Calculated properties

| formula | space group | case | method | theoretical band gap [eV] | lab value |
|---|---|---|---|---|---|
| Ag2Cu5 | I4/mmm | - | MGGAC | 0.0 | - |
| Zr₂NbSnS₆Te₂ | #8 | - | MVS | 0.0 | - |
| Li₃AgF₄ | #221 | - | DFT-r2SCAN | 1.4 | - |
| Ba₄Sc₂TaSnO₁₂ | #139 | - | r2SCAN+D3(BJ)-ATM | 0.0 | - |
| EuCdPb(112̄0) | #186 | 7.5 Å thick | DFT-PBEsol | 0.0 | - |
| ordered InP₀.₆Sb₀.₄(100) | #5 | 4.8 Å thick | HISS+SOC | 0.0 | - |
| Ti₄Nb₂Mo | - | (001)-oriented slab, ~12 Å thick ({11-20} of the parent hexagonal lattice), outermost Nb replaced by V | DFT-r2SCAN | 0.0 | - |
| RbIrTe₂ | #166 | - | SCAN | 1.0 | - |
| Hf₂ZrCN₂(001) | #71 | 9.7 Å thick | optPBE-vdW | 0.0 | - |
| Ba₃P₂O₂Se₆ | #164 | - | DFT-HSE06 | 2.0 | - |
| Pt₂Ni₃Pd₃Ge₄Si₄ | #107 | - | DFT-PBEsol | 0.0 | - |
| A15 V3Si | Pm-3n | - | PBEsol+DMFT | 0.0 | band gap = 0 eV (a metal, no gap) |
| KTiPSe₅ | #12 | - | HISS | 2.1 | - |
| SnGeO₃ | #14 | - | DFT (LDA) | 1.8 | - |
| In2AlP2As | P1 | - | DFT-HSE06 | 1.7 | - |
| Nb₆VPd(100) | #139 | 11.4 Å thick | r2SCAN+SOC | 0.0 | - |
| 9R copper | - | - | HSEsol | 0.0 | Cu (Fm-3m): band gap = 0 eV (a metal, no gap) |
| Ta2PtCoCu2Al2 | P-4m2 | - | DFT-HSE06 | 0.0 | - |
| VMoTaO6 | P-421m | (100) surface, 4.8 Å film | DFT-r2SCAN | 0.6 | - |
| Zr2AlSi2 | C2/c | (010) surface, 10.4 Å film | DFT-HSE06 | 0.0 | - |
| Hf₂Ta₂C₃(001) | #12 | 10.6 Å thick | DFT-HSE06 | 0.0 | - |
| Zn₃TeSe₂ | #24 | - | DFT-r2SCAN | 1.1 | - |
| Sc₃Hf₄Zr₄(001) | #71 | 17.4 Å thick | DFT-HSE06 | 0.0 | - |
| Ag₅Se₄(101) | #87 | 11.8 Å thick | DFT-HSE06 | 0.0 | - |